Computed values

At the hybrid DFT (HSE06) level, CoU2O6 (P321, #150) shows a largest site-resolved magnetic moment of 2.63 μB, a volume magnetization μ0M of 0.10 T and a ferromagnetic stabilization energy relative to the lowest competing magnetic order of -3 meV per magnetic atom. At the DFT (r2SCAN) level, CoZn2Al2 (I4/mmm) (remark: the magnetic order is undecided) shows a largest site-resolved magnetic moment of 0.49 μB, a volume magnetization μ0M of 0.07 T, an unsigned degree of spin polarisation at EF of 21 % and a ferromagnetic stabilization energy relative to the lowest competing magnetic order of 0.9 meV per magnetic atom. At the r2SCAN+rVV10 level, MnOF (P21/m, #11) shows a largest site-resolved magnetic moment of 3.24 μB, a volume magnetization μ0M of 0.00 T and a ferromagnetic stabilization energy relative to the lowest competing magnetic order of -52 meV per magnetic atom. At the PBE+U level, Mn3O5 (P-1, #2) shows a largest site-resolved magnetic moment of 4.07 μB, a volume magnetization μ0M of 1.41 T and a ferromagnetic stabilization energy relative to the lowest competing magnetic order of 10 meV per magnetic atom. According to DFT (r2SCAN), MnPdGa (P63/mmc, #194) has a largest site-resolved magnetic moment of 4.13 μB, a volume magnetization μ0M of 1.05 T, an unsigned degree of spin polarisation at EF of 5 % and a ferromagnetic stabilization energy relative to the lowest competing magnetic order of 50 meV per magnetic atom. According to r2SCAN+U, La4Fe3O12 (R-3) (remark: the magnetic order is undecided) has a largest site-resolved magnetic moment of 3.64 μB, a volume magnetization μ0M of 0.62 T, an unsigned degree of spin polarisation at EF of 100 % and a ferromagnetic stabilization energy relative to the lowest competing magnetic order of 0.0 meV per magnetic atom. At the r2SCAN+rVV10 level, Rb2VCl4F2 (C2/m, #12) shows a largest site-resolved magnetic moment of 0.73 μB, a volume magnetization μ0M of 0.00 T and a ferromagnetic stabilization energy relative to the lowest competing magnetic order of -1 meV per magnetic atom. At the DFT (r2SCAN) level, Eu2Lu4Zn3Al3 (I4/mmm, #139) shows a largest site-resolved magnetic moment of 6.87 μB, a volume magnetization μ0M of 0.00 T, an unsigned degree of spin polarisation at EF of 0.0 % and a ferromagnetic stabilization energy relative to the lowest competing magnetic order of -11 meV per magnetic atom. At the r2SCAN+U level, Ba2NdFeO5 (P21/c, #14) (remark: 4f moments left out) shows a largest site-resolved magnetic moment of 3.72 μB, a volume magnetization μ0M of 0.00 T and a ferromagnetic stabilization energy relative to the lowest competing magnetic order of -2 meV per magnetic atom. At the r2SCANh level, Na4FeO4 (C2/c) shows a largest site-resolved magnetic moment of 2.98 μB, a volume magnetization μ0M of 0.38 T and a ferromagnetic stabilization energy relative to the lowest competing magnetic order of 2 meV per magnetic atom. Measurements on Na4FeO4 (P-1) find an ordered moment of 3.36 μB (for Fe, 2 K, neutron powder diffraction). According to DFT (r2SCAN), Ba2CuSbO6 (Fm-3m) has a largest site-resolved magnetic moment of 0.90 μB, a volume magnetization μ0M of 0.00 T, an unsigned degree of spin polarisation at EF of 0.0 % and a ferromagnetic stabilization energy relative to the lowest competing magnetic order of -75 meV per magnetic atom. According to DFT (r2SCAN), UNpF9 (P422, #89) has a largest site-resolved magnetic moment of 2.66 μB, a volume magnetization μ0M of 0.35 T and a ferromagnetic stabilization energy relative to the lowest competing magnetic order of 1 meV per magnetic atom. At the DFT (r2SCAN) level, Cs2EuI4 (I4/mmm, #139) shows a largest site-resolved magnetic moment of 6.93 μB, a volume magnetization μ0M of 0.00 T and a ferromagnetic stabilization energy relative to the lowest competing magnetic order of -1 meV per magnetic atom. According to DFT (PBE), Eu3Ga5 (Cmcm, #63) has a largest site-resolved magnetic moment of 6.77 μB, a volume magnetization μ0M of 1.28 T, an unsigned degree of spin polarisation at EF of 59 % and a ferromagnetic stabilization energy relative to the lowest competing magnetic order of 0.0 meV per magnetic atom. According to DFT (r2SCAN), GdNiSn (Pnma) has a largest site-resolved magnetic moment of 7.10 μB, a volume magnetization μ0M of 0.00 T, an unsigned degree of spin polarisation at EF of 0.0 % and a ferromagnetic stabilization energy relative to the lowest competing magnetic order of -4 meV per magnetic atom. At the DFT (PBE) level, GdZnGa (P-6m2, #187) shows a largest site-resolved magnetic moment of 7.10 μB, a volume magnetization μ0M of 1.38 T, an unsigned degree of spin polarisation at EF of 9 % and a ferromagnetic stabilization energy relative to the lowest competing magnetic order of 21 meV per magnetic atom. At the DFT (r2SCAN) level, Ni3MnFe2O8 (R-3m, #166) shows a largest site-resolved magnetic moment of 3.50 μB, a volume magnetization μ0M of 0.08 T and a ferromagnetic stabilization energy relative to the lowest competing magnetic order of -211 meV per magnetic atom. According to DFT (r2SCAN), UTaN2 (P63/mmc, #194) (remark: the magnetic order is undecided) has a largest site-resolved magnetic moment of 1.14 μB, a volume magnetization μ0M of 0.34 T, an unsigned degree of spin polarisation at EF of 51 % and a ferromagnetic stabilization energy relative to the lowest competing magnetic order of 1 meV per magnetic atom. At the r2SCAN+rVV10 level, CuCl2·2H2O (C2/m, #12) shows a largest site-resolved magnetic moment of 0.67 μB, a volume magnetization μ0M of 0.00 T and a ferromagnetic stabilization energy relative to the lowest competing magnetic order of -18 meV per magnetic atom. At the r2SCAN+rVV10 level, CsRuBrF5 (P21/m) shows a largest site-resolved magnetic moment of 1.48 μB, a volume magnetization μ0M of 0.00 T and a ferromagnetic stabilization energy relative to the lowest competing magnetic order of -36 meV per magnetic atom. At the DFT (r2SCAN) level, CaYMnGe2 (Cmcm, #63) shows a largest site-resolved magnetic moment of 3.85 μB, a volume magnetization μ0M of 0.00 T, an unsigned degree of spin polarisation at EF of 0.0 % and a ferromagnetic stabilization energy relative to the lowest competing magnetic order of -337.9 meV per magnetic atom. According to DFT (r2SCAN), Cs2MnSe2 (Ibam, #72) has a largest site-resolved magnetic moment of 4.23 μB, a volume magnetization μ0M of 0.00 T and a ferromagnetic stabilization energy relative to the lowest competing magnetic order of -115 meV per magnetic atom. According to DFT (r2SCAN), ScRu2In (Fm-3m) has a largest site-resolved magnetic moment of 0.19 μB, a volume magnetization μ0M of 0.07 T, an unsigned degree of spin polarisation at EF of 19 % and a ferromagnetic stabilization energy relative to the lowest competing magnetic order of 1 meV per magnetic atom. At the r2SCAN+U level, Li5Ni13O18 (C2/m, #12) shows a largest site-resolved magnetic moment of 1.65 μB, a volume magnetization μ0M of 0.11 T, an unsigned degree of spin polarisation at EF of 54 % and a ferromagnetic stabilization energy relative to the lowest competing magnetic order of -63 meV per magnetic atom.